1. InGaAlAs3 (space group P3m1): MACE-MPA-0+D3(BJ) (machine-learned potential) arithmetic mean of the Voigt and Reuss shear moduli 27.45 GPa, Young's modulus (Voigt–Reuss–Hill average) 72.53 GPa, elastic tensor component C11 114.9 GPa, elastic tensor component C12 49.14 GPa, elastic tensor component C13 38.47 GPa, elastic tensor component C33 125.8 GPa
2. CdCl2-type CdBr2, free-standing 2D crystal, N = 2 layers: r2SCAN+D3(BJ) average nearest-neighbour interatomic distance 2.785 Å, distance between the outermost atomic planes 9.473 Å, average interlayer distance d 6.336 Å
3. Ti5Te4 (space group I4/m): DFT-PBE cell parameter a 10.21 Å, unit-cell edge length c 3.723 Å, crystal density 6.418 g cm⁻³, average nearest-neighbour interatomic distance 2.798 Å, shortest nearest-neighbor distance 2.783 Å [lab value: a = 10.164, c = 3.772 Å (tetragonal)]
4. PtAu (space group P-6m2): WC (remark: doubtful) average DOS within approximately ±0.2 eV of the Fermi level 0.503 states/eV per atom
5. (111) CaF2-type NiSi2 surface, 15.6 Å thick film: DFT-PBEsol average DOS within approximately ±0.2 eV of the Fermi level 0.321 states/eV per atom
6. MgCdZnCuO4 (space group Pm): DFT (LDA) (remark: doubtful: it includes the strain energy of another functional's geometry) enthalpy of mixing ΔH_mix from the Pm end members MgCdZn2O4 and MgCdCu2O4 19.87 meV atom⁻¹
7. TiO2 (space group Pnma): DFT-PBEsol cell parameter a 5.913 Å, b-axis length 3.719 Å, unit-cell edge length c 9.031 Å
8. Mg5Zn2Se7 (space group Immm): DFT-PBEsol cell volume per atom 20 Å3/atom
9. TaMoGeSi3 (space group P4mm), Zn(Si) defect (next to 1 Ge, 4 Mo, 4 Si and 1 Ta), doped with 8.33% zinc: DFT (LDA) average DOS within approximately ±0.4 eV of the Fermi level 0.304 states/eV per atom
10. (001) ordered Zr0.5Hf0.5O2 surface (space group P2/c), 7.9 Å thick film: DFT-PBEsol surface energy 1.3 J/m²
11. GeLu2TiO6 (space group R3): DFT (LDA) highest Gamma-point phonon wavenumber of the calculated cell 691.8 1/cm
12. (110) ZB InP surface, 10.5 Å thick film: HSE06@PBE calculated bandgap 1.6 eV [lab value: bulk InP (F-43m): band gap 1.3 eV (300 K)]
13. Fe4Ni (space group C2/m), (100) surface, 5.7 Å film: DFT-PBEsol average DOS within approximately ±0.2 eV of the Fermi level 1.074 states/eV per atom, electron spin polarization in an energy window around EF -57.99 %, highest spin moment of any atom 2.785 μB
14. ordered Ga0.75In0.125Al0.125N (space group P-42m), v(N)^× defect (next to 3 Ga and 1 In), 32-atom simulation cell: DFT-PBEsol (remark: doubtful: the moment doesn't fit the electron count, so bands are partly filled on this k-mesh) calculated maximum bandgap in the neighbourhood of the Fermi energy 1.632 eV, calculated energy gap between occupied and unoccupied states 0.000 eV
15. (0001) beta-Si3N4 surface (space group P6_3/m), 4.4 Å thick film: PBE+D3(BJ) ionization energy 5.8 eV
16. MgSO4 (space group Pnma): DFT-PBEsol cell parameter a 8.606 Å, b-axis length 6.668 Å, unit-cell edge length c 4.756 Å [lab value: a = 8.579, b = 6.695, c = 4.744 Å (293 K, diffraction, on the paper's own axes)]
17. B2 NiMn (space group Pm-3m), Pt substituting for Ni, 1 in 16: DFT-r2SCAN (remark: doubtful: it includes the strain energy of another functional's geometry) substitution energy E_sub -0.6 eV
18. Hf2Ta3Nb3C8 (space group P1), neutral C vacancy (site 5 of 8), 32-atom cell: DFT-r2SCAN average DOS within approximately ±0.4 eV of the Fermi level 0.296 states/eV per atom
19. face-centered cubic Ag: DFT-PBE cell volume per atom 18 Å3/atom [lab value: volume 16.87 Å³/atom (diffraction)]
20. Sr3SnTi2O9 (space group Cmmm): DFT-PBE (remark: doubtful: it includes the strain energy of another functional's geometry) formation energy -2.8 eV per atom
21. ordered GaAlSi0.25Ge0.75O5 (space group P1): DFT-r2SCAN direction-averaged hole mass mh (harmonic mean) 2.700 m₀, enthalpy of mixing ΔH_mix from the Pc end members GaAlGeO5 and GaAlSiO5 0.622 meV atom⁻¹
22. Sb, (10-11)-oriented slab, approximately 11 Å thick, with Sn on the outermost Sb sites: DFT-PBE average nearest-neighbour interatomic distance 2.934 Å, distance between the outermost atomic planes 9.140 Å, distance from a substituent to the closest unsubstituted atom of the slab 2.939 Å
23. CdSe, (110)-oriented slab, roughly 8 angstroms thick: DFT-PBEsol average DOS within approximately ±0.2 eV of the Fermi level 0.076 states/eV per atom
24. (11-20) ordered Cd0.5Zn0.5Se0.5Te0.5 surface (space group R3m), 6.6 Å thick film: SevenNet-0+D3(BJ) (machine-learned potential) surface energy 0.4 J/m²
25. TiSn3S4Te3Se (space group Cm): DFT (LDA) formation energy -0.5 eV per atom
26. TiTaNb4N6 (space group P3m1), C(N) defect (site 1 of 6), doped with 16.7% carbon: DFT-r2SCAN average DOS within approximately ±0.4 eV of the Fermi level 0.335 states/eV per atom
27. ReMo3S5Se3 (space group Pm): PET-OMat-S (machine-learned potential) (remark: doubtful: it includes the strain energy of another functional's geometry) enthalpy of mixing ΔH_mix from the Pm end members Mo4S5Se3 and Re4S5Se3 4.076 meV atom⁻¹
28. WMo2S6, W(Mo)^× defect in a sheet, 36-atom simulation cell: DFT-HSE06 calculated maximum bandgap in the neighbourhood of the Fermi energy 2.344 eV, calculated energy gap between occupied and unoccupied states 2.344 eV
29. MnNiP (space group Pnma): DFT-PBE net spin moment 0.7 μ_B/atom
30. (11-20) B4 MgO surface, 8.3 Å thick film: r2SCAN+D4 surface energy 1.6 J/m² [lab value: MgO (Fm-3m): mean surface energy 1 J/m² (298 K, in vacuum)]
31. ordered Ta0.25Nb0.75As0.25P0.75 (space group Pmm2), v(Nb)^× defect (next to 4 As and 2 P), 32-atom simulation cell: DFT-PBEsol average outward movement of the atoms coordinating the defect site -0.082 Å, maximum change in position of a host atom 0.095 Å
32. (010) YCoC2 surface (space group Amm2), 6.8 Å thick film: revPBE E_vac − EF 3.9 eV